| Crystal | Space group | Case | Functional | Remark | Atomic volume [A^3/atom] | experiment |
|---|---|---|---|---|---|---|
| CeRu2CP | Cmcm | +2.25% biaxial strain in the (001) plane | GGA-PBEsol | - | 15 | - |
| NiAlSn | F-43m | - | mBEEF | - | 17 | - |
| manganese monogermanide | P6/mmm, No. 191 | - | PET-OMat-S (machine-learned potential) | - | 15 | - |
| Fe$_{2}$CaC$_{2}$ | I4/mmm, No. 139 | at 2 GPa | MS0 | - | 12 | - |
| Y$_{5}$C | R$\bar{3}$m, No. 166 | +1.2% uniaxial strain along [1-100] | GGA-PBEsol | - | 27 | - |
| RhBaO$_{6}$Br | P312, No. 149 | - | GGA-PBEsol | - | 14 | - |
| CaCuFeGe2 | I-4m2 | -2.4% biaxial strain in the (001) plane | GGA-PBEsol | not the ground state | 16 | - |
| molybdenum mononitride | P6$_{3}$/mmc, No. 194 | +0.8% uniaxial strain along [1-100] | GGA-PBEsol | - | 10 | unstrained MoN (P63mc): volume 10.01 Å³/atom (diffraction) |
| Cd3Hg2S4Se | Imm2 | - | GGA-PBEsol | - | 21 | - |
| Zn$_{3}$Mg$_{4}$O$_{7}$ | R3m, No. 160 | -4.5% biaxial strain in the (11-20) plane | CHGNet 0.3.0 (machine-learned potential) | - | 9 | - |
| CuY$_{3}$O | P4/mbm, No. 127 | - | PET-OMat-S (machine-learned potential) | - | 21 | - |
| alpha-MoB2 | P6/mmm | -1.5% biaxial strain in the (11-20) plane | GGA-PBEsol | - | 8 | unstrained MoB2 (P6/mmm): volume 8.36 Å³/atom (diffraction) |
| HgPb$_{3}$SSe$_{3}$ | Cm, No. 8 | - | HSE06 hybrid DFT | - | 30 | - |
| Y$_{4}$SeTe$_{5}$ | C2/m, No. 12 | -1.2% biaxial strain in the (010) plane | HSE06 hybrid DFT | - | 33 | - |
| Ni$_{3}$AgSb$_{2}$Bi | Cm, No. 8 | -0.75% uniaxial strain along [001] | PET-MAD-S 1.6 (machine-learned potential) | - | 18 | - |
| Mg$_{4}$Sn$_{4}$Te$_{3}$Se$_{5}$ | Cmm2, No. 35 | - | rev-vdW-DF2 | - | 31 | - |
| GaNi$_{4}$Sc$_{5}$ | P4/mmm, No. 123 | - | GGA-PBEsol | - | 16 | - |
| Nb$_{6}$Al$_{2}$MgC$_{3}$ | Cc, No. 9 | - | r²SCAN+D3(BJ) | - | 15 | - |
| SnV$_{6}$Ge | Pm$\bar{3}$, No. 200 | - | HISS | - | 14 | - |
| AuHfB$_{4}$ | P6/mmm, No. 191 | - | r2SCAN meta-GGA | - | 10 | - |
| NiRhVTa$_{5}$ | Pmm2, No. 25 | - | HSE06 hybrid DFT | - | 16 | - |
| TiSiC2 | R3m | R3m order with 12% unlike pairs | r2SCAN meta-GGA | - | 12 | - |
| Ti$_{4}$Bi$_{2}$NaTlO$_{12}$ | Amm2, No. 38 | - | GGA-PBEsol | - | 13 | - |
| NiMo5Ir2 | P-4m2 | - | SevenNet-l3i5 (machine-learned potential) | - | 15 | - |
| Nb$_{2}$GaScO$_{8}$ | P$\bar{1}$, No. 2 | +3% biaxial strain in the (010) plane | r2SCAN meta-GGA | - | 12 | - |
| Cu2AsCl | P3m1 | at 1.5 GPa | GGA-PBEsol | - | 16 | - |
| Zr2N2Te | Immm | +3% biaxial strain in the (001) plane | PET-OMat-S (machine-learned potential) | - | 21 | - |
| GaCrVC | P$\bar{3}$m1, No. 164 | - | MACE-MPA-0 (machine-learned potential) | - | 12 | - |
| TiHfYKO$_{6}$ | F$\bar{4}$3m, No. 216 | at 8 GPa | HSE06 hybrid DFT | - | 12 | - |
| TiSrH$_{4}$ | R$\bar{3}$m, No. 166 | at 8 GPa | PET-MAD-S 1.6 (machine-learned potential) | - | 10 | - |
| Mo12As3P | Fm-3 | - | SG4 | - | 15 | - |
| ZnTi$_{2}$N | R$\bar{3}$m, No. 166 | - | GGA-PBEsol | - | 13 | - |